r2SCAN meta-GGA predicts that rhombohedral Sc2RhAl3 (R-3m, No. 166) has a calculated band gap of 0.0 eV. r2SCAN meta-GGA predicts that cubic RbNa2P (Fm-3m, No. 225) has a calculated band gap of 1.5 eV. r2SCAN meta-GGA predicts that cubic rubidium hexaboride (Pm-3m, No. 221) has a calculated band gap of 0.0 eV. r2SCAN meta-GGA gives orthorhombic LaMn2SiN (Cmcm, No. 63) a calculated band gap of 0.1 eV. r2SCANh gives orthorhombic lanthanum tungsten nitride (Pna21, No. 33) a calculated band gap of 1.5 eV. Measurements on LaWN3 (R3c) find a band gap of 1.2 eV (powder). HSE06 hybrid DFT gives triclinic NaLuAu2Cl6 (P-1, No. 2) a calculated band gap of 3.6 eV. r2SCAN+U gives monoclinic SrCr2O4 (P2/c, No. 13) a calculated band gap of 3.2 eV. HSEsol predicts that monoclinic Cs2GeI2Br4 (C2/m, No. 12) has a calculated band gap of 0.7 eV. r2SCAN meta-GGA predicts that orthorhombic CdFe2S4 (Pban, No. 50) has a calculated band gap of 1.2 eV. HSE06+D3 predicts that monoclinic niobium tetrabromide (C2/m, No. 12) has a calculated band gap of 1.8 eV. r2SCAN+U gives tetragonal Fe2ThO4 (I41/amd, No. 141) a calculated band gap of 2.6 eV. r2SCAN+rVV10 predicts that trigonal LiGeI3 (P3m1, No. 156) has a calculated band gap of 1.9 eV. r2SCAN+rVV10 predicts that orthorhombic potassium nickel trichloride (Imma, No. 74) has a calculated band gap of 2.1 eV. HSE06 hybrid DFT predicts that orthorhombic Hg3OCl2 (Imma, No. 74) has a calculated band gap of 1.3 eV. r2SCAN meta-GGA predicts that Ca2C (Fm-3m) has a calculated band gap of 0.4 eV. GGA-PBE gives tetragonal Lu2RhAuSb2 (I-42d, No. 122) a calculated band gap of 0.0 eV. r2SCAN+rVV10 predicts that triclinic TiSiSe3 (P-1, No. 2) has a calculated band gap of 0.2 eV. r2SCAN meta-GGA predicts that cubic Mg7Mn (Im-3m, No. 229) has a calculated band gap of 0.0 eV. r2SCAN+rVV10 gives triclinic (SCl2)(POCl3) (P-1, No. 2) a calculated band gap of 2.1 eV. HSE06+D3 predicts that monoclinic Pb2HgO2Cl2 (C2/m, No. 12) has a calculated band gap of 3.1 eV. DD-r2SCANH with spin-orbit coupling gives Na2LiAuO2 (Fmmm) a calculated band gap of 4.3 eV. HSE06 hybrid DFT predicts that monoclinic Ca2C3 (P21/c, No. 14) has a calculated band gap of 1.9 eV. HSE06 hybrid DFT predicts that Pb2ZnF6 (I4/mmm) has a calculated band gap of 5.4 eV. r2SCAN meta-GGA gives LiSrTaO4 (P4/nmm) a calculated band gap of 2.7 eV. HSE06 hybrid DFT predicts that monoclinic K2ZnGeTe4 (C2, No. 5) has a calculated band gap of 1.6 eV. r2SCAN+U gives monoclinic Li5Al3Mo2O10 (Pc, No. 7) a calculated band gap of 3.3 eV. HSE06 hybrid DFT gives monoclinic Li8Bi2PdO10 (C2/m, No. 12) a calculated band gap of 2.6 eV. r2SCAN+U predicts that monoclinic Ca3MnO4 (P2/c, No. 13) has a calculated band gap of 3.5 eV. r2SCAN meta-GGA predicts that tetragonal LiPt2Ga4 (P4/mmm, No. 123) has a calculated band gap of 0.0 eV. HSE06 hybrid DFT predicts that orthorhombic ScB2O4F (Amm2, No. 38) has a calculated band gap of 6.3 eV. DD-RSH-CAM predicts that tetragonal K3BP2 (P42/mnm, No. 136) has a calculated band gap of 3.3 eV. r2SCAN+D4 predicts that rhombohedral zirconium trichloride (R-3c, No. 167) has a calculated band gap of 0.0 eV.